First-principles data

HfWF3 (Pmmm) was studied in r2SCAN meta-GGA, where its maximum local magnetic moment equals 1.27 Bohr magnetons, its saturation magnetisation μ_0M_s equals 0.00 T and its absolute spin polarisation at the Fermi level equals 0.0 %.

NaLiSe2 (P-62m) was studied in the learned potential PET-MAD, at its own relaxed structure and not DFT's, where its volume V after geometry optimisation with a machine-learned force field equals 23.16 Å3/atom, its MLIP formation energy (MLIP-relaxed structures) equals -0.967 eV per atom and its formation energy with respect to competing phases, with relaxations and energies from the same ML interatomic potential equals 83 meV per atom.

Within HSE06 hybrid DFT, PdRb2Se2 (Immm) is found to have a calculated bandgap energy of 1.83 eV.

ordered Rb0.5Li0.5Au2 (Cmmm) was studied in r2SCAN meta-GGA, where its mass density equals 11.37 g cm⁻³ and its DOS at the Fermi level equals 0.243 per eV per atom.

Within r2SCAN+rVV10, B2BaMnO6 (R-3) is found to have a magnetic moment of 0.00 Bohr magnetons per atom.

Within r2SCANh, Ca2H7La (P3m1) is found to have a calculated E_g^dir of 2.51 eV, a mass density of 3.00 g cm⁻³ and a decomposition energy (negative if stable) of 27 meV per atom.

CuGeSc (R3m) was studied in r2SCAN meta-GGA, where its mean atomic volume equals 16.7 Å3/atom.

BGaV2 (Cmcm) was studied in r2SCAN meta-GGA, where its mass density equals 6.60 g cm⁻³, its decomposition energy (negative if stable) equals 155 meV per atom, its atomization energy per atom equals 5.05 eV per atom and its DOS at the Fermi level equals 0.73 per eV per atom.

Within r2SCAN+rVV10, AuCl6FeRb2 (I4/mmm) is found to have a calculated bandgap energy of 0.50 eV.

Within r2SCAN meta-GGA, fergusonite-type NdO4Ta is found to have a mean atomic volume of 13.3 Å3/atom. As measured, NdO4Ta (C2/c) has a volume of 13.06 Å³/atom (diffraction).

BiIr2PbZr2 (P-4m2) was studied in r2SCAN meta-GGA, where its magnetic moment equals 0.00 Bohr magnetons per atom.

Na2O6RuTa (P21/c) was studied in r2SCAN+rVV10, where its mean atomic volume equals 11.1 Å3/atom.

Within DFT (PBE), EuNiSi3 (I4mm) is found to have a bulk modulus B_0 of 101 GPa.

Within r2SCAN+rVV10, Ag2AlLaS4 (I-42m) is found to have a mean atomic volume of 21.2 Å3/atom.

Within r2SCAN meta-GGA, MoNbO6Sr2 (C2) is found to have a magnetic moment of 0.00 Bohr magnetons per atom.

Within r2SCAN meta-GGA, Be3BN3 (P63/m) is found to have a calculated E_g^dir of 5.20 eV.